Simulation summary

DFT (PBE) predicts that CuO (copper(II) oxide) (P4_2/mmc, No. 131) (+4.5% isotropic strain within the (100) plane) has a theoretical band gap of 0.00 eV.
DFT-LDA gives CuAu-ordered In0.5Ga0.5P (P-4m2, No. 115) a θ_D from elastic constants of 358.8 K.
DFT (PBE) predicts that CdMnAsCl (R3m, No. 160) (remark: not the ground state) has a theoretical band gap of 0.00 eV.
WC predicts that a two-dimensional (2D) nanosheet of VS2 (vanadium disulfide) (lattice fixed to that of TaS2) (remark: without LO-TO splitting) has a top zone-centre optical mode of 367 cm^-1.
SevenNet-0 (machine-learned potential) predicts that LiAlSn2O6 (Pmm2, No. 25) has an average volume per atom of 12.5 Å3/atom.
PET-OMat-S (machine-learned potential) predicts that CsCl-type RuSi (Pm-3m) has an aggregate compressional wave velocity V_P of 6.918 km s⁻¹, an isotropic aggregate V_S of 3.728 km s⁻¹ and a θ_D from elastic constants of 531.8 K.
DFT (PBEsol) predicts that mullite-type Bi2Al4O9 (-1% isotropic strain within the (001) plane) has an average volume per atom of 11.8 Å3/atom. As measured, unstrained Bi2Al4O9 (Pbam) has a volume of 11.91 Å³/atom (diffraction).
PET-OMat-S (machine-learned potential) predicts that ordered Sn0.5Ge0.125Si0.375 (Pmm2, No. 25) (+1.2% isotropic strain within the (010) plane) has an average volume per atom of 28.8 Å3/atom.